Calculated properties

Calculations on Na5H4F (R-3m, no. 166) (-0.5% (0001) biaxial strain) with LDA yield a calculated energy gap of 3.17 eV.
With HSE06, we obtain for CeNi2In (Fm-3m) a calculated energy gap of 0.00 eV.
Calculations on AgPt2Sc3 (P4/mmm, no. 123) with PBEsol yield an average volume per atom of 18.0 A^3/atom.
With r2SCAN, we obtain for Al7Co2Fe2 (C2/m, no. 12) an average volume per atom of 13.2 A^3/atom.
Calculations on BiIn5Ag2Ni2 (P3m1, no. 156) with HSE06 yield an average volume per atom of 21.1 A^3/atom.
With rVV10, we obtain for C12H12N2Te2 (P-1, no. 2) (at p = 4 GPa) a lowest Γ-point phonon frequency excluding acoustic modes (imaginary reported as negative) of 53.69 cm^-1.
With PBEsol, we obtain for Ba2TlKBr6 (R3, no. 146) an average volume per atom of 41.1 A^3/atom.
With PBEsol, we obtain for HfAu2Rb2Te4 (C2/m, no. 12) an average volume per atom of 30.2 A^3/atom.
Calculations on NbScO4 (Cmmm, no. 65) (-0.8% uniaxial strain parallel to [100]) with GW (G0W0@r2SCAN) yield a calculated smallest direct gap of 3.743 eV. Experimentally, unstrained NbScO4 (monoclinic wolframite-type, P2/c) has a band gap of 4.8 eV (powder, UV-vis diffuse reflectance).
Calculations on RuCo2Ir2ZnGa2 (P4mm) with MACE-MPA-0 (machine-learned potential) yield an average volume per atom of 13.3 A^3/atom.
Calculations on CdErCsTe3 (Cmcm, no. 63) (+1.5% strain along [001], no Poisson relaxation) with PBEsol yield a net magnetic moment μ of 0.45 μ_B/atom.
Calculations on CoCu8 (I4/mmm, no. 139) with EAM (force field) yield an average volume per atom of 12.3 A^3/atom.
With r2SCAN, we obtain for Ga4CuIr3La2 (P-4m2, no. 115) a D(E) averaged from about 0.2 eV below to about 0.2 eV above EF of 0.676 states/eV per atom.
Calculations on SnAsS3 (R-3, no. 148) with rev-vdW-DF2 yield a CBM effective mass of 0.44 m₀.
Calculations on Sn2ZrHfS8 (P2/m, no. 10) (+6.75% shear, axes [100] and [010]) with rev-vdW-DF2 yield an E_strained − E_unstrained of 12.04 meV/atom and a shear stress of 2.501 GPa.
Calculations on HfS3 (P21/m) (+1% uniaxial strain along [010], other dimensions held) with PBEsol yield a calculated smallest direct gap of 1.077 eV. Experimentally, HfS3 (monoclinic ZrSe3-type, P21/m) has a smallest direct gap of 2.3 eV (nanostructure, UV-vis-NIR absorption).
With WC, we obtain for Ni2RuW2Si4 (P3m1, no. 156) a D(E) averaged from about 0.2 eV below to about 0.2 eV above EF of 0.427 states/eV per atom.
Calculations on MnFe5Cd4 (P4/mmm) with HSE12 yield a calculated energy gap of 0.00 eV.
Calculations on SrCu2GeSb2 (P-3m1) (on the lattice of SrCu2SnSb2) with PBEsol yield a bulk modulus K of 42 GPa.
With LDA, we obtain for orthorhombic perovskite SnSrO3 (Pnma, no. 62) (+1.8% shear, axes [001] and [010]) a hole effective mass (harmonic mean over directions) of 1.899 m₀.
Calculations on Zn3SeTe2 (I-4m2) with PBEsol yield an elastic tensor component C13 of 43.88 GPa, an elastic tensor component C33 of 73.81 GPa, an elastic tensor component C44 of 33.63 GPa, a Poisson's ratio (Voigt–Reuss–Hill average) of 0.300, a longitudinal acoustic velocity (polycrystalline average) of 3.955 km/s and an aggregate shear-wave velocity VS of 2.112 km/s.
With r2SCAN+rVV10, we obtain for antiperovskite GaNi3C an average volume per atom of 10.4 A^3/atom.
Calculations on ε-SnCu3 (Pmmn, no. 59) (+2.4% strain along [010], no Poisson relaxation) with r2SCAN yield a D(E) averaged from about 0.2 eV below to about 0.2 eV above EF of 0.256 states/eV per atom, an E_strained − E_unstrained of 3.492 meV/atom and a uniaxial stress (tension positive) of 3.641 GPa.
With HSE03, we obtain for USbTe (I4/mmm, no. 139) a largest single-site spin moment (m_max) of 2.643 μB. As measured, USbTe (tetragonal P4/nmm) has an ordered moment of 1.93 μB (single crystal, for U, magnetization).